DFT (r2SCAN) predicts that the (100) surface of TaNbC2 in P4/nmm (6.3 Å film) has a mean NN distance of 2.118 Å, a film thickness (nucleus to nucleus) of 4.709 Å and a minimum nearest-neighbour distance of 2.077 Å.
BEEF-vdW gives NaCuBrI in P3m1 a calculated minimum direct band gap of 1.520 eV.
DFT (r2SCAN) predicts that the (110) surface plane of Ge1 Si5 W3 in No. 107 (thickness t = 9.1 Å) has an electronic density of states near the Fermi level (within about 0.2 eV) of 0.437 states/eV per atom.
DFT (r2SCAN) predicts that a neutral Ni vacancy (site 1 of 2) in Ni2CuAl3 in P21/m (24-atom cell, from the pure elements) has a formation energy E_f of 1.32 eV.
DFT (r2SCAN) predicts that a bismuth-on-molybdenum substitution (Bi_{Mo}) (site 1 of 2) in Mo2 S8 Sn1 V1 in No. 156 (sublattice concentration 1/6) has an electronic density of states near the Fermi level (within about 0.4 eV) of 0.206 states/eV per atom, a spin polarisation in the vicinity of the Fermi level of 9.90 % and a maximum atom-resolved spin moment of 1.134 Bohr magnetons.
DFT (PBEsol) predicts that hcp nickel in No. 194 has a volume of 10.4 A^3/atom. In experiments on Ni (Fm-3m), the volume is 10.94 Å³/atom (diffraction).
r2SCAN+SOC predicts that a magnesium-on-titanium substitution (Mg_{Ti}) (12-fold site) in Cu1 Ga2 Ti6 in No. 189 (sublattice concentration 1/18) (remark: doubtful: it includes the strain energy of another functional's geometry) has a substitutional energy of 0.41 eV.
DFT (LDA) predicts that a neutral aluminum monovacancy (V_{Al}) in Al1 N2 Ti1 in No. 122 (pure-element reservoirs, 32-atom supercell) has a formation energy E_f of 2.36 eV.
hybrid DFT (HSE06) predicts that a neutral Mg vacancy (site 2 of 3) in Ba2Mg4In3Ga in P-4m2 (30-atom cell) (remark: doubtful: the average over energy may be far from the value at the Fermi level itself, and can even change the other way) has an electronic density of states near the Fermi level (within about 0.4 eV) of 0.468 states/eV per atom.
BEEF-vdW predicts that a neutral Nb-on-Co antisite (site 2 of 2) in TiTaNb2Co8 in P-4m2 (24-atom cell) has an electronic density of states near the Fermi level (within about 0.4 eV) of 1.460 states/eV per atom, a spin polarisation in the vicinity of the Fermi level of -7.64 %, a total spin magnetic moment of the cell of 3.826 Bohr magnetons and a maximum atom-resolved spin moment of 0.491 Bohr magnetons.
DFT (r2SCAN) gives Ba4 Ge1 P1 in No. 123 (remark: doubtful: the average over energy may be far from the value at the Fermi level itself, and can even change the other way) an electronic density of states near the Fermi level (within about 0.4 eV) of 0.530 states/eV per atom.
DFT (r2SCAN) gives As substituting for P in Pd2SnP in Pnma (1 in 8) a unit-cell parameter a of 13.83 Å, a b-axis length of 3.749 Å, a cell length c of 5.523 Å, a mean dopant–neighbour distance over the 6 closest atoms of 2.566 Å and a relative variation of the volume per atom of 0.652 %.
rVV10 gives a neutral hafnium monovacancy (V_{Hf}) (next to 2 S, 2 Se and 2 Te) in ordered HfS0.25Se1.5Te0.25 in No. 8 (pure-element reservoirs, 36-atom supercell) a formation energy E_f of 5.29 eV.
mBEEF predicts that a hafnium-on-ruthenium substitution (Hf_{Ru}) in Al2 Ru1 in No. 139 (sublattice concentration 1/9) (remark: doubtful: it includes the strain energy of another functional's geometry) has a substitutional energy of 3.81 eV.
DFT (r2SCAN) predicts that the (11-20) surface plane of C1 In1 Nb1 Ta1 in No. 187 (thickness t = 7.9 Å) has a surface energy σ of 2.36 J/m2.
DFT (r2SCAN) predicts that the (110) surface plane of C1 Ta1 Zr1 in No. 12 (thickness t = 9.1 Å) has a surface energy σ of 2.83 J/m2.
TM gives TaCrB4 in P6/mmm a magnetic moment per atom of 0.33 Bohr magnetons per atom.
DFT (r2SCAN) gives the (100) surface of Co3Pt4Ni in I4/mmm (9.4 Å film) a surface energy σ of 2.17 J/m2.
DFT (PBEsol) gives a phosphorus-on-oxygen substitution (P_{O}) (site 4 of 11) in Bi4 O11 Ta2 in No. 2 (sublattice concentration 1/22) a substitutional energy of 5.42 eV.
DFT (PBEsol) gives the (110) surface of Zr2NbRh in P4/mmm (9.3 Å film) a surface energy σ of 1.97 J/m2.
DFT (r2SCAN) predicts that a manganese-on-molybdenum substitution (Mn_{Mo}) (site 2 of 2) in Co3 Mo2 Ru3 in No. 187 (sublattice concentration 1/6) has a substitutional energy of 1.10 eV.
DFT (PBEsol) gives the (110) surface of Sc5Co4Ga in P4/mmm (4.4 Å film) a magnetic moment per atom of 0.00 Bohr magnetons per atom.
PET-OMat-S (machine-learned potential) gives Al4 Au3 Ga2 La3 in No. 8 a Hill shear modulus of 38.10 GPa, a Young's modulus E in the Hill approximation of 96.56 GPa, a highest phonon frequency at q = 0 for the cell used in the calculation of 301.8 cm^-1, an E_mix (ref. LaAuGa2 and LaAuAl2, both R-3m) of 0.086 meV per atom, a Poisson's ratio (Voigt–Reuss–Hill average) of 0.267 and an isotropic aggregate VP of 3.949 km/s.
DFT (PBEsol) predicts that the (010) surface of CoZnSn in Ama2 (8.1 Å film) has an electronic density of states near the Fermi level (within about 0.2 eV) of 0.909 states/eV per atom, a spin polarisation in the vicinity of the Fermi level of -48.42 % and a maximum atom-resolved spin moment of 0.834 Bohr magnetons.
DFT (PBEsol) gives the (101) surface plane of Br2 Cl4 Cs2 V1 in No. 139 (thickness t = 11.9 Å) a surface energy σ of 0.07 J/m2.
DFT (r2SCAN) predicts that a zirconium-on-titanium substitution (Zr_{Ti}) in magnesium hexafluorotitanate (MgTiF6) in No. 148 (sublattice concentration 1/4) has a mean dopant–neighbour distance over the 6 closest atoms of 2.004 Å.
hybrid DFT (HSE06) predicts that Al2 Ba1 O7 Sb2 in No. 155 has a calculated E_gap of 4.47 eV.
hybrid DFT (HSE06) predicts that a neutral O vacancy (site 1 of 4) in CrVP2O8F2 in P-1 (28-atom cell, from the pure elements) (remark: doubtful: it includes the strain energy of another functional's geometry) has a formation energy E_f of 0.57 eV.
rVV10 gives Se6 Ti1 V2 in No. 12 a volume of 21.9 A^3/atom.
DFT (LDA) gives an antimony-on-iron substitution (Sb_{Fe}) in cubic BaFeO3 (sublattice concentration 1/7) an electronic density of states near the Fermi level (within about 0.4 eV) of 0.234 states/eV per atom, a spin polarisation in the vicinity of the Fermi level of -29.72 %, a total spin magnetic moment of the cell of 22.39 Bohr magnetons and a maximum atom-resolved spin moment of 2.966 Bohr magnetons.
DFT (PBEsol) gives Pb5MgSe3S3 in P4/mmm a volume of 26.1 A^3/atom.
HSEsol gives the (11-20) surface plane of Au1 Co1 In1 in No. 156 (thickness t = 4.4 Å) (remark: doubtful: it includes the strain energy of another functional's geometry) a surface energy σ of 0.84 J/m2.